Simulation summary

With PBEsol, we obtain for Co3Ga2In2 (R-3m) (-1.5% biaxial strain in the (10-10) plane) a mean atomic volume of 14 Å³ per atom. With rVV10, we obtain for NbW3Se5Te3 (P3m1) (-3% uniaxial strain along [0001]) a mean atomic volume of 23 Å³ per atom. With PBEsol, we obtain for Ir8Te5S7 (P1, #1) (ε_biax = +2.4% in the (001) plane) a mean atomic volume of 19 Å³ per atom. With N12, we obtain for antiperovskite Ba3SnO (Pm-3m) (at 6 GPa) a mean atomic volume of 28 Å³ per atom. In experiments on Ba3SnO (Pm-3m) at ambient pressure, the volume is 32.34 Å³/atom (diffraction). With PBEsol, we obtain for SnGe3Te4 (Pmmm, #47) (under 2 GPa pressure) a mean atomic volume of 26 Å³ per atom. Calculations on MnScF5 (C2/c, #15) with r2SCAN yield a mean atomic volume of 14 Å³ per atom. With PBEsol, we obtain for Pd7Zr2 (C2/m, #12) a mean atomic volume of 16 Å³ per atom. Calculations on BiCu6SbSe8 (Amm2, #38) (ε_biax = +1.2% in the (001) plane) with PET-MAD-S 1.6 (machine-learned potential) yield a mean atomic volume of 23 Å³ per atom. With SevenNet-0 (machine-learned potential), we obtain for IrIn3O (R-3c, #167) a mean atomic volume of 18 Å³ per atom. Calculations on TiSeTe (P3m1) with optB88-vdW yield a mean atomic volume of 26 Å³ per atom. Calculations on C4H6Cl10Si4 (P-1) (at 8 GPa) with r²SCAN+D3(BJ) yield a mean atomic volume of 14 Å³ per atom. Measurements on C4H6Cl10Si4 (P-1) at ambient pressure find a volume of 18.94 Å³/atom (293 K, diffraction). With r2SCAN, we obtain for Co2TiHfGe4 (P4mm, #99) a mean atomic volume of 15 Å³ per atom.